DFT results

SrCuSF (space group P4/nmm) by PBE0 -> calculated minimum direct energy gap 3.611 eV; vs experiment: band gap 3.1 eV